| Compound | Space group | Case | lab value | Theory | Remark | Result |
|---|---|---|---|---|---|---|
| HfWTi3C5 | R3m | external pressure of 6 GPa | - | MS0 | - | mean atomic volume 10 Å³ per atom |
| YBO2Se | Cmc2_1 | ε_[010] = +1.2%, uniaxial | - | r2SCAN meta-GGA | doubtful | harmonic average of the effective mass of holes over crystal directions 0.732 mₑ |
| Ca2IrNi3P4 | P-4m2 | external pressure of 4 GPa | - | HISS+SOC | - | theoretical bandgap 0.0 eV |
| BaZn7O8 | P3m1 | - | - | DFT-LDA | doubtful: it includes the strain energy of another functional's geometry | ΔE_f -1.8 eV/atom |
| ordered NaIn0.5Al0.5Te2 | I-4 | - | - | WC | - | elastic-constant Debye temperature T_D 123.4 K |
| Be3N2 | P63/mmc | -1.5% biaxial strain in the (0001) plane | - | PET-OMAD-S (machine-learned potential) | - | elastic strain energy 5.679 meV per atom; mean biaxial stress (tension positive) -9.194 GPa |
| V2MoSi2 | P4/mbm | - | - | DFT (PBEsol) | - | D(E) averaged from about 0.2 eV below to about 0.2 eV above E_F 0.872 states/eV per atom |
| Nb4ZnC2As | P-6m2 | under biaxial strain of +0.75% in the (0001) plane | - | r2SCAN meta-GGA | - | out-of-plane strain ε_⊥ for the (0001) orientation -0.628 % |
| Cs2SnO2 | P-1 | - | - | MACE-MPA-0 (machine-learned potential) | - | mean atomic volume 30 Å³ per atom |
| C12H10Cl2HgN2O4 | P-1 | at 1.5 GPa | C12H10Cl2HgN2O4 (P-1) at ambient pressure: volume = 11.63 Å³/atom (298 K, diffraction) | rVV10 | - | mean atomic volume 10 Å³ per atom |
| DyCsSe2 | R-3m | - | - | MACE-MPA-0 (machine-learned potential) | - | Hill shear modulus 21.73 GPa; VRH-averaged elastic modulus E 53.79 GPa; stiffness matrix element C11 65.72 GPa; stiffness matrix element C12 18.13 GPa; stiffness matrix element C13 18.54 GPa; stiffness matrix element C33 65.72 GPa |
| ordered GeSb2Se0.5Te3.5 | Pm | - | - | HSE06 hybrid DFT | - | theoretical bandgap 0.4 eV |
| Sc2GeS4 | Fd-3m | - | - | PBE0 | - | theoretical lowest direct band-gap energy E_dir 2.099 eV |
| Mn3Sn2 | Pnma | - | - | HSE06 hybrid DFT | - | theoretical bandgap 0.0 eV |
| CsMg2Cd2As3 | P4mm | - | - | rSCAN | doubtful: it includes the strain energy of another functional's geometry | ΔE (vs. P-4m2 phase) 7.45 meV per atom |
| Cu4NiCd | P4/mmm | - | - | PBEsol+SOC | - | D(E) averaged from about 0.2 eV below to about 0.2 eV above E_F 0.368 states/eV per atom |
| Co6Ag2FeNi | Amm2 | - | - | r2SCAN meta-GGA | - | total magnetic moment per atom 1.5 μ_B/atom |
| C16H6Cl2N4 | P2_1/c | external pressure of 4 GPa | - | HSE06+D3(BJ) | - | lowest zone-center optical phonon frequency (negative if imaginary) 28.32 1/cm |
| Ga3AlAsBi3 | Pmm2 | - | - | DFT-LDA | - | mean atomic volume 28 Å³ per atom |
| MgVO3 | Cmcm | +1.6% biaxial strain in the (100) plane | - | vdW-DF2 | - | highest spin moment of any atom 0.971 μ_B |
| Al4P3As | R3m | - | - | GFN1-xTB (tight binding) | - | Hill shear modulus 35.52 GPa; VRH-averaged elastic modulus E 90.96 GPa; stiffness matrix element C11 124.5 GPa; stiffness matrix element C12 45.53 GPa; stiffness matrix element C13 37.09 GPa; stiffness matrix element C33 132.6 GPa |
| Rb2CaMgSb2 | P-4m2 | - | - | DFT-LDA | - | mean atomic volume 34 Å³ per atom |
| PdSiSe | Pca21 | on the lattice of PdSiS | - | r2SCAN meta-GGA | - | elastic-constant Debye temperature T_D 418.8 K |
| Ta5Mn3 | P4/mmm | - | - | r2SCAN meta-GGA | - | mean atomic volume 15 Å³ per atom |
| K2N2Cl | C2/m | +0.75% uniaxial strain along [100] | - | DFT-LDA | - | mean atomic volume 21 Å³ per atom |
| LiNbIrTl | F-43m | with the lattice vectors of LiNbIrAl | - | HSE12 | - | theoretical bandgap 1.7 eV |
| ordered W0.5Mo0.5STe | P-3m1 | - | - | rev-vdW-DF2 | - | mean atomic volume 22 Å³ per atom |
| Ca6SO2Br6 | P-31m | - | - | r2SCAN+D3(BJ)-ATM | - | m_e* 0.82 mₑ |
| coesite (silicon(IV) oxide) | - | - | volume = 11.38 Å³/atom (diffraction) | r2SCAN meta-GGA | - | mean atomic volume 11 Å³ per atom |
| Zr4NiGaN2 | P-6m2 | - | - | BEEF-vdW | - | mean atomic volume 16 Å³ per atom |
| MgNi2Te3 | P6_322 | under biaxial strain of -0.8% in the (0001) plane | - | HSE06 hybrid DFT | - | mean atomic volume 20 Å³ per atom |
| RaSb2O6 | P-31m | under biaxial strain of +1.5% in the (0001) plane | - | PET-MAD-S 1.6 (machine-learned potential) | - | mean atomic volume 17 Å³ per atom |